{"formula": "D011 NiAl3 (010) surface", "case": "film thickness 3.7 Å", "xc": "PBE", "average nearest-neighbor distance ⟨dNN⟩ [angstrom]": 2.430, "slab thickness between the outermost nuclei [angstrom]": 2.825, "shortest nearest-neighbor distance [angstrom]": 2.411}
{"formula": "tetragonal ZrAl3 (100) surface", "case": "film thickness 10.0 Å", "xc": "PBE", "remark": "doubtful: it includes the strain energy of another functional's geometry", "surface energy per unit area [J/m2]": 1.66}
{"formula": "Pt2GeSi (100) surface", "sg": "Pmma, No. 51", "case": "film thickness 7.4 Å", "xc": "PBEsol", "average DOS within approximately ±0.2 eV of the Fermi level [states/eV per atom]": 0.267}
{"formula": "GaVC2 (11-20) surface", "sg": "R3m, No. 160", "case": "film thickness 9.8 Å", "xc": "optB86b-vdW", "EA [eV]": 4.09}
{"formula": "B1 CdO (001) surface", "case": "film thickness 12.0 Å", "measured": "CdO (Fm-3m): mean surface energy = 0.5 J/m² (rough surface enthalpy from heat of dissolution of powder, heat of solution calorimetry)", "xc": "optB86b-vdW", "remark": "doubtful: it includes the strain energy of another functional's geometry", "surface energy per unit area [J/m2]": 0.88}
{"formula": "InGaAl2P4 (11-20) surface", "sg": "P3m1, No. 156", "case": "film thickness 5.9 Å", "xc": "HSE06@PBE", "computed Eg^dir [eV]": 1.901}
{"formula": "beta-Ga2O3", "sg": "C2/m, No. 12", "case": "P on the O site (PO) (site 1 of 3), on 1 of 18 sublattice sites", "xc": "r2SCAN+D3(BJ)", "remark": "doubtful: it includes the strain energy of another functional's geometry", "substitution energy [eV]": 7.14}
{"formula": "InGaN2", "sg": "Cm, No. 8", "case": "P on the N site (PN) (site 6 of 6), on 1 of 18 sublattice sites", "xc": "r2SCAN", "a [angstrom]": 12.47, "lattice parameter b [angstrom]": 3.401, "c [angstrom]": 8.105, "mean dopant-site bond length (CN = 4) [angstrom]": 2.321, "per-atom volume change ΔV/V0 [%]": 3.345}
{"formula": "Cd2SSe", "sg": "P-4m2", "xc": "PET-OMat-S+D3(BJ) (machine-learned potential)", "GH [GPa]": 15.20, "isotropic Young's modulus in the Voigt–Reuss–Hill (VRH) scheme [GPa]": 41.67, "elastic stiffness coefficient c11 [GPa]": 80.28, "elastic stiffness coefficient c12 [GPa]": 32.95, "elastic stiffness coefficient c13 [GPa]": 47.89, "elastic stiffness coefficient c33 [GPa]": 64.82}
{"formula": "MoSi2-type FeAl2", "sg": "I4/mmm", "case": "(100) surface, 5.9 Å film", "xc": "r2SCAN+rVV10", "remark": "doubtful: it includes the strain energy of another functional's geometry", "surface energy per unit area [J/m2]": 2.99}
{"formula": "VW3", "sg": "Cmmm, No. 65", "xc": "WC", "computed bandgap energy [eV]": 0.00}
{"formula": "SnSiO4", "sg": "P-421m, No. 113", "case": "neutral Si vacancy defect (VSi), supercell of 24 atoms", "xc": "SCAN", "cell spin magnetic moment [Bohr magnetons]": 4, "max. atomic spin moment ms [Bohr magnetons]": 0.624}
{"formula": "Co4AlFe3", "sg": "Im-3m, No. 229", "xc": "PW91", "magnetic moment [Bohr magnetons per atom]": 1.76}
{"formula": "ZrTiSe4", "sg": "P2/m", "xc": "PBE+D2", "average DOS within approximately ±0.2 eV of the Fermi level [states/eV per atom]": 0.214}
{"formula": "rhombohedral NaNbO3", "sg": "R3c, No. 161", "measured": "volume = 11.93 Å³/atom (84 K, diffraction)", "xc": "SevenNet-l3i5 (machine-learned potential)", "cell volume per atom [Å³/atom]": 12.6}
{"formula": "BaCdPF (100) surface", "sg": "P4/nmm, No. 129", "case": "film thickness 4.3 Å", "xc": "SevenNet-l3i5 (machine-learned potential)", "surface energy per unit area [J/m2]": 0.45}
{"formula": "PbSb2O6-type CaSb2O6 (11-20) surface", "case": "film thickness 10.5 Å", "xc": "PBE+D3", "remark": "doubtful: it includes the strain energy of another functional's geometry", "surface energy per unit area [J/m2]": 1.48}
{"formula": "theta-Fe3C (100) surface", "case": "film thickness 5.0 Å", "xc": "PBE", "E_vac − EF [eV]": 3.92}
{"formula": "CsCl-type CsI", "sg": "Pm-3m, No. 221", "measured": "band gap = 6.0 eV (approximate, undoped)", "xc": "PBE", "computed bandgap energy [eV]": 3.69}
{"formula": "MgCdSTe (11-20) surface", "sg": "P3m1, No. 156", "case": "film thickness 6.5 Å", "xc": "HSE06@PBE", "EA [eV]": 3.45}
{"formula": "tetragonal WO3 (100) surface", "sg": "P4/ncc, No. 130", "case": "film thickness 8.0 Å", "xc": "PBE", "surface energy per unit area [J/m2]": 0.78}
{"formula": "WMo2S3Se3", "sg": "Cm, No. 8", "xc": "PBE", "hole effective mass mh* harmonically averaged over directions [m_0]": 0.809}
{"formula": "KHg2 (110) surface", "sg": "Imma, No. 74", "case": "film thickness 10.8 Å", "xc": "LDA", "E_vac − EF [eV]": 3.06}
{"formula": "wurtzite ZnS", "measured": "band gap = 3.91 eV (2H, 2 K, gap at Gamma)", "xc": "LDA", "computed bandgap energy [eV]": 1.95}
{"formula": "ZrMo3Te8", "sg": "Pm, No. 6", "xc": "r2SCAN", "average DOS within approximately ±0.4 eV of the Fermi level [states/eV per atom]": 0.478}
{"formula": "Ga2PSb", "sg": "P3m1", "case": "neutral Ga-on-P antisite, 36-atom cell", "xc": "PBE+D3(BJ)", "average DOS within approximately ±0.4 eV of the Fermi level [states/eV per atom]": 0.176}
{"formula": "ZrGa2-type TiAl2 (010) surface", "case": "film thickness 12.2 Å", "xc": "PBEsol", "remark": "doubtful: it includes the strain energy of another functional's geometry", "surface energy per unit area [J/m2]": 1.75}
{"formula": "Co4Al3Fe", "sg": "Im-3m, No. 229", "case": "Pt on the Fe site (PtFe), on 1 of 4 sublattice sites", "xc": "PBE", "average DOS within approximately ±0.4 eV of the Fermi level [states/eV per atom]": 0.544, "spin polarization ratio near the Fermi energy [%]": 17.08, "cell spin magnetic moment [Bohr magnetons]": 17.99, "max. atomic spin moment ms [Bohr magnetons]": 2.687}
{"formula": "NiAgCu2 (010) surface", "sg": "P21/m, No. 11", "case": "film thickness 5.3 Å", "xc": "r2SCAN+rVV10", "computed bandgap energy [eV]": 0.00}
{"formula": "TaWMo2Ge4Si4", "sg": "Imm2", "xc": "WC", "remark": "doubtful: it includes the strain energy of another functional's geometry", "WMoGe2Si2–TaMoGe2Si2 mixing energy (Amm2 endmembers as reference) [meV per atom]": 4.828}
{"formula": "Ti4InC2Sb (11-20) surface", "sg": "P-6m2, No. 187", "case": "film thickness 4.8 Å", "xc": "PBE", "average nearest-neighbor distance ⟨dNN⟩ [angstrom]": 2.255, "slab thickness between the outermost nuclei [angstrom]": 4.089, "shortest nearest-neighbor distance [angstrom]": 2.005}
{"formula": "InAl2N3", "sg": "P3m1, No. 156", "case": "Pb on the Al site (PbAl) (site 2 of 4), 25% Pb-doped", "xc": "LDA", "remark": "doubtful", "cell spin magnetic moment [Bohr magnetons]": 0.001, "max. atomic spin moment ms [Bohr magnetons]": 0.000}